crystal	space group	case	theory	remark	volume [Å³/atom]	measured
CsK3S2	Fmmm	-	MACE-MPA-0 (machine-learned potential)	-	38.0	-
Ag2SbScSe4	Ama2	-	DFT-PBEsol	-	27.7	-
Na3SeO4F	I4/mcm	-	DFT-PBEsol	-	12.9	-
BaSiP2O8	C2/m	-	MACE-MPA-0 (machine-learned potential)	-	13.0	-
SrAg2AuGa4	I4/mmm	+1.2% strain applied along the [001] axis	PET-OMat-S (machine-learned potential)	doubtful: it relaxed to a cell whose proportions differ from the given one's by over 8%	21.9	-
Sr8SnPbO12	R-3	-1% strain applied along the [11-20] axis	DFT-r2SCAN	-	15.8	-
Sr3Sc2O7	I4/mmm	+1.5% biaxial strain in the (001) plane	DFT-PBEsol	-	14.6	-
Nb2RuAg3	P63/mmc	-	HISS	-	17.0	-
Cs2Ag3I2Br3	C2/m	-	SevenNet-0 (machine-learned potential)	-	39.2	-
Ta2VW3	P4/mmm	-	r²SCAN+SOC	-	16.0	-
Pt5ZnSi	P4/mmm	-	DFT-HSE06	-	15.1	-
potassium hexaboride (KB6)	Pm-3m	-	DFT-HSE06	-	10.6	-
CdHgZn4O6	P3m1	-	PET-OMAD-S+D3(BJ) (machine-learned potential)	-	13.0	-
C4H8I4Sn	P-421c	at a pressure of 3 GPa	r²SCAN+D3(BJ)	-	15.9	C4H8I4Sn (P-421c) at ambient pressure: volume = 19.25 Å³/atom (298 K, diffraction)
Ti2CoVSi2	R3m	-	DFT-r2SCAN	-	14.3	-
Ba3SrNb2O9	P63/mmc	+3% biaxial strain in the (0001) plane	DFT-r2SCAN	-	17.2	unstrained Ba3SrNb2O9 (P63/mmc): volume = 16.33 Å³/atom (diffraction)
C6H6N2O5	P21/c	at 2 GPa	r²SCAN+D3(BJ)	-	8.8	C6H6N2O5 (P21/c) at ambient pressure: volume = 10.14 Å³/atom (150 K, diffraction)
RuCu2	Cmcm	-	DFT-PBEsol	-	12.2	-
ZrMoSn2S8	C2/m	-	DFT-r2SCAN	-	23.3	-
CeCu2Pb2	I4/mmm	-	DFT-r2SCAN	-	23.0	-
PbZn4Te5	R-3m	-	DFT-r2SCAN	-	25.5	-
K2AgCuTe2	P-6m2	-	mBEEF	-	30.9	-
Sn2S3Se	C2/m	-	DFT (LDA)	-	22.3	-
YPt5	Cm	-	PET-OMat-S (machine-learned potential)	-	17.7	-
Pb3Sn3Se4Te2	C2/m	-	PET-OMAD-S (machine-learned potential)	-	29.1	-
Hg2Mg2S3Te	P4mm	-	DFT-r2SCAN	-	22.8	-
TaAg	P4/mmm	-	SevenNet-l3i5 (machine-learned potential)	-	17.6	-
Ir2Pt2Ni3Al7	P4/mmm	-	MS-PBEl	-	13.0	-
HfTaMoS6	R3	-	rVV10	-	20.6	-
Lu2Mn2O7	Fd-3m	at a pressure of 4 GPa	DFT-r2SCAN	-	10.6	-
Mg3Nb6O11	P-3m1	+0.75% biaxial strain in the (10-10) plane	DFT-PBEsol	-	11.8	unstrained Mg3Nb6O11 (P-3m1): volume = 11.80 Å³/atom (diffraction)
PtGe4S2Te3	Cm	-	SevenNet-l3i5 (machine-learned potential)	-	24.6	-